Simulation summary

SOGGA run on Al1 Ba2 O6 Ru1 in Fm3̄m (remark: not the ground state; doubtful: the moment doesn't fit the electron count, so bands are partly filled on this k-mesh) finished: largest single-site spin moment (m_max) = 1.746 μB
HISS run on orthorhombic-II HfO₂, Ru(Hf), 1/8 substitution (remark: doubtful: differences from other cells or methods may come from unequal k-meshes, smearings or other settings) finished: largest single-site spin moment (m_max) = 1.372 μB
r²SCAN run on Ba1 O5 Pd1 Tb2 in P4/mbm finished: largest single-site spin moment (m_max) = 5.868 μB
HSE run on Ag1 Cr1 Se3 Sn1(110) slab in Cmcm, 10.8 Å slab finished: largest single-site spin moment (m_max) = 3.170 μB
r²SCAN run on YbVO4 in I41/amd finished: largest single-site spin moment (m_max) = 0.932 μB
mTASK run on Al5 As4 Ga3 P4 in R3m, neutral V(P) (site 3 of 4), 48 atoms/cell finished: largest single-site spin moment (m_max) = 0.175 μB
r²SCAN+rVV10 run on Co1 O6 Pb2 Te1 in C2/m finished: largest single-site spin moment (m_max) = 2.629 μB [experimental value: Co1 O6 Pb2 Te1 (P21/c): ordered moment = 2.43 μB (for Co, at 5 K, by neutron diffraction, on a powder)]
DFT-LDA run on H2VSeO5 in P-1 finished: largest single-site spin moment (m_max) = 0.939 μB
AM05 run on Hf3 S3 Se2 Te1, neutral V(S) in a sheet, 36 atoms/cell finished: largest single-site spin moment (m_max) = 0.000 μB
r²SCAN-L run on Mn1 O6 Y2 Zn1 in C2/m finished: largest single-site spin moment (m_max) = 2.688 μB
v2-sregTM run on Al1 H6 Nd1(112̄0) slab in R3̄m, 6.3 Å slab finished: largest single-site spin moment (m_max) = 2.775 μB
AM05 run on Ba3 Cr2 S6 in R3̄c (remark: not the ground state) finished: largest single-site spin moment (m_max) = 3.129 μB
MS0 run on Co8 Nb2 Ta1 Ti1 in P4̄m2 (remark: doubtful) finished: largest single-site spin moment (m_max) = 1.170 μB
HSE12 run on Cr1 Mo2 N4 Ti1 in Cm finished: largest single-site spin moment (m_max) = 2.529 μB
GGA-PBEsol run on Mn4 O8 Sn1 in C2/m (remark: not the ground state) finished: largest single-site spin moment (m_max) = 3.398 μB
r²SCAN run on Ag1 Cl3 Co1, ultrathin sheet finished: largest single-site spin moment (m_max) = 2.551 μB